First-principles data

HSE06 hybrid DFT predicts that Cd3HgZn2Te6 (Cm) (remark: without LO-TO splitting) has a maximum zone-center phonon frequency (no LO-TO splitting) of 176 cm⁻¹.
r2SCAN meta-GGA gives tetragonal Cr<sub>2</sub>Mn<sub>3</sub>Al (P4/mmm) (remark: without LO-TO splitting) a maximum zone-center phonon frequency (no LO-TO splitting) of 391 cm⁻¹.
MACE-MPA-0 (machine-learned potential) predicts that orthorhombic CaAlNO (Pmc2<sub>1</sub>) (remark: without LO-TO splitting) has a maximum zone-center phonon frequency (no LO-TO splitting) of 676 cm⁻¹.
r2SCAN meta-GGA predicts that rhombohedral MgPb<sub>3</sub>S<sub>2</sub>Se<sub>2</sub> (R3m) (remark: without LO-TO splitting) has a maximum zone-center phonon frequency (no LO-TO splitting) of 266 cm⁻¹.
DFT (PBEsol) predicts that orthorhombic magnesium fluoride (MgF<sub>2</sub>) (Pbcn) (remark: without LO-TO splitting) has a maximum zone-center phonon frequency (no LO-TO splitting) of 515 cm⁻¹. In the lab, MgF2 (rutile, P42/mnm) shows a highest zone-centre phonon of 511.2 cm⁻¹ (single crystal, 300 K, Raman spectroscopy).
PET-OMat-S (machine-learned potential) gives KGeAs (P3m1) (remark: without LO-TO splitting) a maximum zone-center phonon frequency (no LO-TO splitting) of 244 cm⁻¹.
r2SCAN meta-GGA gives β-tungsten monoboride (Cmcm) (remark: without LO-TO splitting) a maximum zone-center phonon frequency (no LO-TO splitting) of 674 cm⁻¹.
PET-OMat-S+D3(BJ) (machine-learned potential) gives Cd2ZnSeTe2 (I-4m2) (+2.4% shear strain between [001] and [100]) (remark: without LO-TO splitting) a maximum zone-center phonon frequency (no LO-TO splitting) of 188 cm⁻¹.